First-principles data

With r²SCAN, we obtain for SnGe3Si2N8 (space group Pm) an a-axis lattice constant of 7.936 Å, a length of lattice vector b of 3.076 Å and a c-axis lattice parameter of 8.065 Å.
Calculations on a 2D form of InS (space group P6_3/mmc) (layer count 2) with PBEsol+D3(BJ) yield an ionization potential (IP) of 6.03 eV.
With r²SCAN, we obtain for a (10-10)-oriented surface of CdHg3S3Se3Zn2 (space group P31m) (d_slab = 6.2 Å) a mean nearest-neighbour distance of 2.388 Å, a film thickness measured between the outermost atomic centers of 4.619 Å and a min. internuclear distance of 2.247 Å.
Calculations on CuAl2-type AgIn2 with GGA-PBE yield an electronic density of states near the Fermi level (within about 0.2 eV) of 0.417 states/eV per atom.
Experimentally, Bi2Se3 (tetradymite-type layered, R-3m) has an optical gap of 0.52 eV (few layers, film, 6 layers, optical absorption). With HSE06@PBE, we obtain for a 2D form of paraguanajuatite (Bi2Se3) (thickness 1 layer) a calculated minimum direct band gap of 1.753 eV.
With GGA-PBE, we obtain for a (10-11)-oriented surface of alpha-Ga2O3 (space group R-3c) (d_slab = 6.3 Å) a mean nearest-neighbour distance of 1.894 Å, a film thickness measured between the outermost atomic centers of 4.562 Å and a min. internuclear distance of 1.864 Å.
Calculations on Al2GaInO6 (space group Cm) with GGA-PBE yield a harmonic average of the effective mass of holes over crystal directions of 2.901 m_0 and an excess enthalpy over a mechanical mixture of Cm GaAlO3 and Cm InAlO3 of -31.88 meV/atom.
Calculations on neutral F in an interstitial position in spinel In2O4Zn (space group Fd-3m) (simulation box of 28 atoms) with HSE (remark: doubtful) yield a calculated maximum gap around the Fermi energy of 2.633 eV, a M_tot per cell of 0.000 μ_B and a maximum site-projected spin moment of 0.000 μ_B.
Experimentally, N4Si3 (amorphous) has an electron affinity of 2.1 eV. With PBE+D3, we obtain for a (0001)-oriented surface of β-N4Si3 (space group P6_3/m) (d_slab = 5.8 Å) a conduction band minimum below the vacuum level of 3.81 eV.
Calculations on AgInTe2 (space group R3m) with r²SCAN yield an electronic density of states near the Fermi level (within about 0.4 eV) of 0.181 states/eV per atom.
With LDA, we obtain for a neutral Nb vacancy in TaNbS2Se2 (space group P-6m2) (24-atom cell, from the pure elements) (remark: doubtful: it includes the strain energy of another functional's geometry) an E_form of 6.03 eV.
Calculations on a neutral Y-on-In antisite in YSc2InN4 (space group P2/m) (32-atom cell, from the pure elements) with r²SCAN yield an E_form of -4.05 eV.
With GGA-PBE, we obtain for Ga substituting for Si (site 4 of 5) in Sn3Si5 (space group P3m1) (1 in 20) (remark: doubtful: it includes the strain energy of another functional's geometry) a substitution energy E_sub of -0.01 eV.
With PET-OMat-S+D3(BJ) (machine-learned potential), we obtain for Hf3ZrSi4S4 (space group I4mm) an arithmetic mean of the Voigt and Reuss shear moduli of 102.8 GPa, an aggregate Young's modulus Y (VRH) of 247.7 GPa, a highest Γ-point phonon frequency of the simulation cell of 413.1 cm^-1, an excess enthalpy over a mechanical mixture of P4/nmm ZrSiS and P4/nmm HfSiS of 0.324 meV/atom, a polycrystalline Poisson's ratio ν (Hill average) of 0.205 and a polycrystalline P-wave velocity of 6.125 km/s.
Calculations on a neutral O vacancy (site 1 of 4) in GeO8Si3 (space group C2) (pure-element reservoirs, 24-atom supercell) with GGA-PBEsol yield an E_form of 4.95 eV.
Calculations on a (010)-oriented surface of KNO3 phase IV (d_slab = 5.3 Å) with PBEsol+D3 yield a specific surface energy of 0.38 J/m2.
With bond-order (force field), we obtain for Cd4SeTe3 (space group P-43m) an incompressibility of 40 GPa.
Calculations on a 2D form of MoSSe (space group P3m1) (layer count 2) with r2SCAN+rVV10 yield a conduction band minimum below the vacuum level of 4.60 eV.
With LDA, we obtain for Mo3W (space group R-3m) an electronic density of states near the Fermi level (within about 0.2 eV) of 0.592 states/eV per atom and an average Fermi velocity of 7.446 10⁵ m/s.
With r²SCAN, we obtain for Ge4MoNb (space group Pmc2_1) an electronic density of states near the Fermi level (within about 0.4 eV) of 0.354 states/eV per atom.
In the lab, Se2W (phase not stated) shows a band gap of 1.2 eV (layer-type structure). With r2SCAN+rVV10, we obtain for 3R-Se2W (space group R3m) a calculated Eg of 1.00 eV.
Calculations on C40 HfSn2 with GGA-PBE (remark: doubtful: it includes the strain energy of another functional's geometry) yield an enthalpy of formation of -0.21 eV atom⁻¹.
Experimentally, bulk O3Sc2 (Ia-3) has a band gap of 6.0 eV (approximate). With GGA-PBEsol, we obtain for a (0001)-oriented surface of A-type O3Sc2 (d_slab = 16.6 Å) a calculated minimum direct band gap of 4.017 eV.
Calculations on GeHfO8SiZr (space group I-4) with GGA-PBEsol yield an effective mass of electrons of 1.52 m_0.
With LDA, we obtain for In replacing Ge in Cu3Ge (space group P-6m2) (1 out of 9) an electronic density of states near the Fermi level (within about 0.4 eV) of 0.324 states/eV per atom.
With PET-OMat-S (machine-learned potential), we obtain for P replacing C (next to 1 Si) in C2HfSi (space group P3m1) (1 out of 16) a substitution energy E_sub of 1.44 eV.
Calculations on the (110) surface of rock-salt SrTe (space group Fm-3m) (18.7 Å film) with GGA-PBEsol yield a specific surface energy of 0.64 J/m2.
With HSE06@PBE, we obtain for F6Li2Pt (space group P4_2/mnm) a calculated minimum direct band gap of 4.757 eV.
Experiment gives Cd2O7P2 (P-1) a volume of 12.12 Å³/atom (292 K, diffraction). With GGA-PBE, we obtain for Cd2O7P2 (space group C2/m) a cell volume per atom of 13.0 Å3/atom.
With GGA-PBE, we obtain for neutral H in an interstitial position in AlCScTe (space group R3m) (simulation box of 28 atoms) a calculated maximum gap around the Fermi energy of 0.569 eV and a calculated energy separation between the highest filled and lowest empty states of 0.000 eV.
With PBE+D3(BJ), we obtain for Br3Cl3K2Se (space group R-3m) a cell volume per atom of 29.1 Å3/atom.
With r2SCAN+rVV10, we obtain for a (11-20)-oriented surface of AlGaSb2 (space group P3m1) (d_slab = 11.0 Å) (remark: doubtful: it includes the strain energy of another functional's geometry) a specific surface energy of 0.64 J/m2.